Simulation summary

Within DFT (r2SCAN), beta-iron monoboride(001) surface (space group Pnma, #62) (4.0 Å film) is found to have a total magnetic moment per atom of 1.07 Bohr magnetons per atom. rutile molybdenum(IV) oxide(001) surface (7.9 Å film) was studied in DFT-PBE (remark: doubtful: the cells may differ in a second way, such as a distortion that only some of them made, so their differences needn't come from the stated change), where its total magnetic moment per atom equals 0.00 Bohr magnetons per atom. TiAu3 (space group I4/mmm, #139) was studied in DFT-PBEsol, where its total magnetic moment per atom equals 0.07 Bohr magnetons per atom. RuCoNi(11-20) surface (space group P3m1, #156) (5.1 Å film) was studied in DFT-PBEsol, where its total magnetic moment per atom equals 0.71 Bohr magnetons per atom. A slab cut parallel to the (11-20) plane of Ni (nickel) (about 8 Å thick, with Co for the outermost Ni) was studied in DFT (LDA), where its total magnetic moment per atom equals 1.03 Bohr magnetons per atom. Within r²SCAN+rVV10, Heusler MnCo2Si(110) surface (3.9 Å film) is found to have a total magnetic moment per atom of 1.45 Bohr magnetons per atom. Within DFT-PBEsol, Fe3Sn (space group Fm-3m, #225) is found to have a total magnetic moment per atom of 1.55 Bohr magnetons per atom. Experiment gives Fe3Sn (P63/mmc) a net moment of 1.7 μB/atom (at 2 K, by SQUID magnetometry, on a single crystal). Within DFT-PBE, CoNiCu (space group P3m1, #156) is found to have a total magnetic moment per atom of 0.72 Bohr magnetons per atom. Co3Al2Fe (space group P-3m1, #164) was studied in DFT-PBE, where its total magnetic moment per atom equals 0.83 Bohr magnetons per atom. Hf3Co3Ge2Si (space group P-6, #174) was studied in DFT-PBE (remark: doubtful), where its total magnetic moment per atom equals 0.10 Bohr magnetons per atom. A (10-10) slab of MnBi (manganese bismuthide) (space group P63/mmc, #194) (14.9 Å film) was studied in WC, where its total magnetic moment per atom equals 1.79 Bohr magnetons per atom. Within DFT (r2SCAN), the (11-20) surface of FeCo3 (space group P-6m2) (7.4 Å film) is found to have a total magnetic moment per atom of 2.07 Bohr magnetons per atom. hexagonal MnCoGe (space group P63/mmc) was studied in DFT-PBE, where its total magnetic moment per atom equals 1.06 Bohr magnetons per atom. When MnCoGe (P63/mmc) is measured, the saturation moment per atom is 0.92 μB (Ni2In type). ScMnNi2P2(010) surface (space group Pmc21, #26) (6.9 Å film) was studied in DFT (r2SCAN), where its total magnetic moment per atom equals 0.51 Bohr magnetons per atom. A two-dimensional crystal of CdMnCl4 (space group C2/m, #12) (2 layers) was studied in DFT (r2SCAN), where its total magnetic moment per atom equals 0.83 Bohr magnetons per atom. Within DFT-PBEsol, FeIrAl2(110) surface (space group Fm-3m, #225) (6.2 Å film) is found to have a total magnetic moment per atom of 0.48 Bohr magnetons per atom. L12 Ni3Fe(111) surface (space group Pm-3m, #221) (4.1 Å film) was studied in vdW-DF-cx, where its total magnetic moment per atom equals 1.20 Bohr magnetons per atom. Co3Ni2 (space group C2/m) was studied in DFT-PBEsol, where its total magnetic moment per atom equals 1.27 Bohr magnetons per atom. Experimentally, Co0.6Ni0.4 (alloy, Fm-3m) has a saturation moment per atom of 1.33 μB. Within DFT-PBEsol, EuTe (europium monotelluride) (space group Fm-3m, #225) is found to have a total magnetic moment per atom of 3.48 Bohr magnetons per atom. Within DFT-PBEsol, Fe2PtPd(110) surface (space group Pmmm, #47) (6.5 Å film) is found to have a total magnetic moment per atom of 1.70 Bohr magnetons per atom. Within DFT-PBE, bcc elemental iron(110) surface (space group Im-3m, #229) (4.0 Å film) is found to have a total magnetic moment per atom of 2.64 Bohr magnetons per atom. MnFeCo2(010) surface (space group Imm2, #44) (8.0 Å film) was studied in DFT-PBE, where its total magnetic moment per atom equals 2.31 Bohr magnetons per atom. Within AM05, CoCu(100) surface (space group C2/m, #12) (8.1 Å film) is found to have a total magnetic moment per atom of 0.80 Bohr magnetons per atom. Within DFT-PBE, a sheet of Mn2SbPSe6 is found to have a total magnetic moment per atom of 0.80 Bohr magnetons per atom. Within DFT-PBE, NiPd(11-20) surface (space group R-3m, #166) (4.0 Å film) is found to have a total magnetic moment per atom of 0.58 Bohr magnetons per atom. CoAg (space group P-6m2) was studied in DFT-PBE, where its total magnetic moment per atom equals 0.89 Bohr magnetons per atom. Within DFT-PBEsol, Co2Cu(11-20) surface (space group P-3m1, #164) (3.7 Å film) is found to have a total magnetic moment per atom of 1.21 Bohr magnetons per atom. Within DFT (r2SCAN), HfZrV2S8 (space group C2/m, #12) is found to have a total magnetic moment per atom of 0.17 Bohr magnetons per atom. Within AM05, Ti2AlGaO6 (space group R3, #146) is found to have a total magnetic moment per atom of 0.20 Bohr magnetons per atom. CdMnTe2 (space group P-3m1) was studied in HSEsol, where its total magnetic moment per atom equals 1.25 Bohr magnetons per atom. Within DFT-PBE, Co (space group Fm-3m) is found to have a total magnetic moment per atom of 1.62 Bohr magnetons per atom. In experiments on Co (Fm-3m), the saturation moment per atom is 1.751 μB (fcc, extrapolated from measurements above the hcp-fcc transformation). Within DFT-PBEsol, delafossite PtCoO2(11-20) surface (7.0 Å film) is found to have a total magnetic moment per atom of 0.18 Bohr magnetons per atom.